Simulation summary

Compound	Symmetry	System	Method	Remark	Magnetic moment [μB per atom]	measured
VNi5	P4/mmm	-	hybrid DFT (HSE06)	-	0.6	-
AlNiCo2	P4/mmm	-	DFT (r2SCAN)	-	0.8	-
AlCrCl6	R-3	-	DFT (LDA)	-	0.4	-
L21 AlFeCo2	-	-3% (001) biaxial strain	LDA (VWN)	-	1.2	unstrained AlFeCo2 (Fm-3m): saturation moment per atom = 1.32 μB (low temperature compared to Tc, SQUID magnetometry)
LaCo2Si2	I4/mmm	on the lattice of LaOs2Si2	DFT-PBEsol	-	0.2	-
Ag2FePd3	P4/mmm	-	DFT (LDA)	doubtful: it relaxed to a cell whose proportions differ from the given one's by over 8%	0.6	-
tetrataenite (FeNi)	-	under biaxial strain of +1.5% in the (110) plane, other dimensions fixed	DFT (r2SCAN)	-	1.8	unstrained Fe0.5Ni0.5 (alloy, Fm-3m): saturation moment per atom = 1.56 μB (single crystal, 300 K, disordered, volume magnetization)
CoPt2Ni	P4/mmm	-	LDA (VWN)	-	0.8	-
PdPtFeNb	I-4m2	-	mBEEF	-	0.5	-
TiFeCoSi	F-43m	+1.5% biaxial strain in the (001) plane	LAK	-	0.2	unstrained TiFeCoSi (F-43m): saturation moment per atom = 0.3108 μB (magnetometry)
CoIrMnGe	F-43m	under 6 GPa	WC	-	1.3	-
CoCuSr2Si2	P-4m2	-	DFT-PBEsol	-	0.0	-
NiCuBa2O4	C2/m	-3% (001) biaxial strain	DFT (r2SCAN)	-	0.1	-
GdCsS2	P63/mmc	-	hybrid DFT (HSE06)	-	1.8	-
NiNdSi3	I4mm	-	hybrid DFT (HSE06)	-	0.7	-
Re3TiS6Te2	P3m1	-	rVV10	-	0.0	-